Computed values

Compound, Symmetry, System, experiment, Method, Mean atomic volume [Å3/atom]
Pb₄Si₃, "R3m, No. 160", -, -, SevenNet-0 (machine-learned potential), 32
HfRuCl₆, "P3̄1m, No. 162", -, -, rev-vdW-DF2, 25
SrMgPd₂Zn, "I4̄m2, No. 119", -, -, DFT (PBEsol), 20
YNiGe₂, "Cmcm, No. 63", ε_biax = +2% in the (010) plane, -, DFT (r2SCAN), 18
Sr₄Hg₃Ga, "Pmm2, No. 25", -, -, r²SCAN+SOC, 32
Ti4Ru5Al, P4/mmm, -1.2% uniaxial strain along [100], -, DFT (PBEsol), 14
NiAs-type AlAs, P63/mmc, -, AlAs (F-43m): volume = 22.67 Å³/atom (diffraction), AM05, 18
C₃H₂₀N₄O₁₀, "Fmm2, No. 42", -, volume = 8.10 Å³/atom (diffraction), rVV10, 8
V₂MnSn₅Si, "C2, No. 5", ε_biax = +2.4% in the (001) plane, -, DFT (r2SCAN), 20
ordered AlAs₀.₈Sb₀.₂, "Imm2, No. 44", ε_biax = +2.4% in the (001) plane, -, PET-MAD-S 1.6 (machine-learned potential), 25
Nb₂TaIrO₈, "Imm2, No. 44", -, -, DFT (r2SCAN), 12
Ag₂PbSiO₄, "I4̄, No. 82", -, -, DFT (r2SCAN), 14